Calculated properties

PBEsol+SOC run on rock-salt LaN [Fm-3m], +2% biaxial strain in the (001) plane finished: cell volume per atom = 18.5 Å³/atom [experiment: unstrained LaN (Fm-3m): volume 18.30 Å³/atom (diffraction)]
WC run on Ag2PdO2 [Immm], under 2 GPa pressure finished: cell volume per atom = 13.1 Å³/atom [experiment: Ag2PdO2 (Immm) at ambient pressure: volume 13.56 Å³/atom (diffraction)]
PBE+D3(BJ) run on 2H-SnS2 finished: elastic stiffness constant C33 = 30.38 GPa, elastic stiffness constant C44 = 11.23 GPa, ν (Hill average) = 0.233 [experiment: C33 39 GPa (2H (also labelled 1T), trigonal berndtite, single crystal, 295 K, rho*v_L^2 from time-domain Brillouin scattering velocity)]
HSE06@PBE run on Hf2N2O [Cmc21] finished: theoretical Eg^dir = 4.526 eV
r²SCAN run on olivine LiFeAsO4 [Pnma] finished: maximum local spin moment = 3.650 Bohr magnetons
r²SCAN run on CuAu-type PtNi, under 16 GPa pressure finished: mean density of states in a window of roughly ±0.2 eV centred on EF = 1.613 states/eV per atom
rev-vdW-DF2 run on ZnSnO2 [P4mm] finished: cell volume per atom = 17.3 Å³/atom
PBEsol run on Li2Fe3TeO8 [P63mc], +3% biaxial strain in the (0001) plane finished: net spin moment = 0.98 μ_B/atom